- trigonal NaY₂FeO₄ (P-3m1, No. 164): r2SCAN+U theoretical E_g 0.81 eV
- rhombohedral NaLiEr₂Te₄ (R-3m, No. 166): DFT-r2SCAN cell volume per atom 29.8 Å³/atom
- tetragonal Ca₂Ge₂Si (I4₁/amd, No. 141): DFT-r2SCAN formation energy -0.54 eV atom⁻¹
- tetragonal La₅Pt₂Ge (I4/mcm, No. 140), treated as non-magnetic: DFT-PBE theoretical E_g 0.00 eV
- ThOs2SiC (Cmcm): DFT-r2SCAN net spin moment 0.00 μB/atom
- VO (P63/mmc): r2SCANh cell volume per atom 9.8 Å³/atom; vs measured: VO (Fm-3m): volume = 8.57 Å³/atom (diffraction)
- chalcopyrite AgInSe₂: r2SCAN+rVV10 formation energy -0.50 eV atom⁻¹; vs measured: formation enthalpy = -241.8 kJ/mol
- NbS (P63mc): DFT-PBE cell volume per atom 15.8 Å³/atom; vs measured: NbS (P-6m2): volume = 15.55 Å³/atom (diffraction)
- tetragonal Gd₂Pd₅S₈ (P-4m2, No. 115): DFT-r2SCAN volumetric mass density 6.22 g cm⁻³, energy relative to competing phases 21 meV per atom, E_coh per atom 4.55 eV atom⁻¹
- Li2SiF6 (P312): DFT-HSE06 theoretical E_g 10.77 eV
- tetragonal LaPtSi₃ (I4mm, No. 107): DFT-PBE volumetric mass density 7.49 g cm⁻³, energy relative to competing phases -23 meV per atom, E_coh per atom 5.54 eV atom⁻¹, N(E_F) 0.29 per eV per atom
- AlB2-type YB2 (P6/mmm): DFT-PBE bulk modulus B 165 GPa
- rhombohedral Zr₂Nb₅Rh₆ (R-3m, No. 166): DFT-r2SCAN formation energy -0.54 eV atom⁻¹
- orthorhombic Rb₂RuTaO₆ (Imm2, No. 44): a test of r2SCAN+rVV10's magnetic order (no splitting calculated) average altermagnetic spin splitting (HSE06) 0.000 eV
- monoclinic KMoF₄ (P2₁/c, No. 14): r2SCAN+U formation energy -2.91 eV atom⁻¹
- Ruddlesden-Popper Sr₃Fe₂O₆: r2SCAN+U+rVV10 formation energy -2.57 eV atom⁻¹; vs measured: formation enthalpy = -684.6 kcal/mol, or -2.699 eV/atom (298 K)
- triclinic MgScV₂O₆ (P1, No. 1): r2SCAN+U highest magnetic moment on any atom 1.43 μB, energy change from FM to the most stable non-FM ordering 6 meV per magnetic atom
- tetragonal CsMn₂AsS (I4mm, No. 107): r2SCAN+rVV10 formation energy -0.97 eV atom⁻¹
- tetragonal EuRuIrAs₂ (P4/nmm, No. 129): DFT-r2SCAN highest magnetic moment on any atom 6.85 μB, magnetic polarization J 0.00 T, absolute DOS spin polarization at E_F 0.0 %, energy change from FM to the most stable non-FM ordering -1 meV per magnetic atom
- orthorhombic MnCu (Pmna, No. 53): DFT-r2SCAN net spin moment 0.00 μB/atom
- tetragonal YCo₄B₄ (P4₂/nmc, No. 137): DFT-PBEsol volumetric mass density 7.21 g cm⁻³, N(E_F) 0.65 per eV per atom
- Rb2AgInCl6 double perovskite (Fm-3m): HSEsol net spin moment 0.00 μB/atom
- orthorhombic Cs₂VI₂Cl₃ (Cmmm, No. 65): r2SCAN+U+rVV10 volumetric mass density 3.97 g cm⁻³, energy relative to competing phases 38 meV per atom
- cubic CsTaF₆ (F-43m, No. 216): DFT-r2SCAN net spin moment 0.00 μB/atom